DFT results

We ran DFT-LDA on C3 Ge3 Sn2 (#156) (at 4 GPa) and found that its average DOS within approximately ±0.2 eV of the Fermi level is 0.308 states/eV per atom.
We ran DFT (PBE) on zinc blende InAs (#216) ((110) plane strained biaxially by +3%) (remark: without LO-TO splitting) and found that its highest optical phonon frequency at Γ is 194 1/cm. Experimentally, unstrained InAs (F-43m) has a highest zone-centre phonon of 214.8 cm⁻¹.
We ran LDA (VWN) on a sheet of SnGaSbSe4 and found that its calculated E_gap is 0.29 eV.
We ran PBE+D3(BJ) on Bi1 S2 Se2 Ta1 (#8) (+3% strain applied along the [010] axis) and found that its calculated E_gap is 0.00 eV.
We ran PET-OMat-S+D3(BJ) (machine-learned potential) on Hf3ZrS5Se3 (Cm) and found that its lowest zone-center optical phonon frequency (negative if imaginary) is 26.85 1/cm.
We ran AM05 on Mn1 O6 Pb2 Ti1 (#123) and found that its calculated E_gap is 0.00 eV.
When 1T-NiTe2 (#164) (-2% strain applied along the [0001] axis) is calculated with PBE+D3(BJ), the average volume per atom is 21.5 Å³/atom. When unstrained NiTe2 (P-3m1) is measured, the volume is 22.94 Å³/atom (diffraction).
We ran PBE+D3(BJ) on HfZr3S2Se6 (Pm) and found that its distance from hafnium to the closest atom in its first coordination shell is 2.536 Å and its longest center-to-vertex distance in the Hf coordination polyhedron is 2.684 Å.
When a sheet of Ta2CS2 is calculated with DFT (PBE), the calculated E_gap is 0.00 eV.
When Fe2 Ga3 Mn1 O9 (#63) is calculated with PBE+U, the lattice parameter a is 9.733 Å, the unit cell dimension b is 5.597 Å and the lattice parameter c is 12.00 Å.
We ran DFT-LDA on Cu2 In1 O4 Sc1 (#12) ((001) plane strained biaxially by -3%) and found that its lattice parameter a is 11.14 Å, its unit cell dimension b is 3.126 Å, its lattice parameter c is 5.735 Å, its crystal density is 5.856 g/cm^3, its average nearest-neighbor distance is 1.861 Å and its distance from indium to the closest atom in its first coordination shell is 2.126 Å.
When Al3 As2 P1 (#156) is calculated with HSE06@PBE, the calculated min. direct gap is 2.908 eV.
We ran SevenNet-0 (machine-learned potential) on Pt3 Ru1 Si4 Zr4 (#6) (uniaxial ε_[010] = +3%, ε⊥ = 0) and found that its energy difference ΔE with respect to the unstrained lattice is 8.795 meV per atom and its longitudinal stress in uniaxial tension (+) or compression (−) is 5.485 GPa.
We ran AM05 on Ge1 N8 Si5 (#166) (at 6 GPa) (remark: doubtful) and found that its hole eff. mass (directional harmonic avg.) is 0.999 mₑ.
We ran MEAM (force field) on PdNi3 (Cmmm) and found that its GH is 77.31 GPa and its E_VRH is 203.8 GPa.
When an atomically thin sheet of Mo1 Se2 (ε_biax = +2.25% in plane) is calculated with DFT (r2SCAN), the hole eff. mass (directional harmonic avg.) is 2.226 mₑ, the energy difference ΔE with respect to the unstrained lattice is 13.54 meV per atom and the mean in-plane stress (σxx + σyy)/2 (negative in compression) is 3.012 N/m.
We ran DFT (PBEsol) on O6 Pb2 Sb1 V1 (#38) and found that its average volume per atom is 12.9 Å³/atom.
When Ca3 Fe1 N3 (#176) ((0001) plane strained biaxially by -0.5%) is calculated with AM05, the average DOS within approximately ±0.4 eV of the Fermi level is 0.331 states/eV per atom and the maximum atom-resolved spin moment is 1.723 μB.
We ran DFT (PBE) on As7 Ga7 In1 P1 (#8) ((001) plane strained biaxially by +3%) and found that its average volume per atom is 25.1 Å³/atom.
When Ge4 Se1 Sn1 Te4 (#8) is calculated with PET-OMAD-S (machine-learned potential), the lowest zone-center optical phonon frequency (negative if imaginary) is 44.08 1/cm.
When C1 N4 Ti4 V1 (#71) (-1.5% (001) biaxial strain, out-of-plane dimension fixed) is calculated with DFT-LDA, the average DOS within approximately ±0.2 eV of the Fermi level is 0.439 states/eV per atom.
We ran RPBE on Ba2MnMoO6 (Fm-3m) (+4.5% biaxial strain in the (001) plane) and found that its maximum atom-resolved spin moment is 4.009 μB. When Ba2MnMoO6 (Fm-3m) is measured, the ordered moment is 3.87 μB (for Mn, in a non-collinear model, at 1.5 K, by neutron diffraction, on a powder).
When Al2 Ga1 P3 (#156) is calculated with PET-MAD-S 1.6 (machine-learned potential), the average volume per atom is 20.4 Å³/atom.
When Ag1 Cl6 In1 K1 Rb1 (#216) is calculated with DFT (PBEsol) (remark: doubtful), the hole eff. mass (directional harmonic avg.) is 0.594 mₑ.
We ran MACE-MPA-0 (machine-learned potential) on Al3 In1 (#221) ((111) plane strained biaxially by -1.5%) and found that its energy difference ΔE with respect to the unstrained lattice is 1.976 meV per atom and its average in-plane stress (tensile positive) is -1.211 GPa.
When Ge1 Mg2 O6 Sn1 (#146) is calculated with hybrid DFT (HSE06), the calculated min. direct gap is 4.764 eV.
When K4 Ni1 O6 V2 (#12) is calculated with PBE+U, the maximum atom-resolved spin moment is 1.730 μB.
When Li2 Sc1 (#139) (at the lattice parameters of ScAg2) is calculated with PW91, the average DOS within approximately ±0.2 eV of the Fermi level is 0.893 states/eV per atom and the avg. Fermi velocity vF is 2.757 10⁵ m/s.
We ran DFT-LDA on Cu1 Mg4 O5 (#166) and found that its magnetic moment per atom is 0.10 μB per atom.
When Si6 Ta1 Ti1 V1 (#3) is calculated with DFT (PBEsol), the average DOS within approximately ±0.2 eV of the Fermi level is 0.293 states/eV per atom.
When K2 O4 W1 (#12) is calculated with DFT (r2SCAN), the hole eff. mass (directional harmonic avg.) is 3.129 mₑ.
We ran HSE06@PBE on Al3 In2 N6 Y1 (#8) and found that its calculated min. direct gap is 2.689 eV.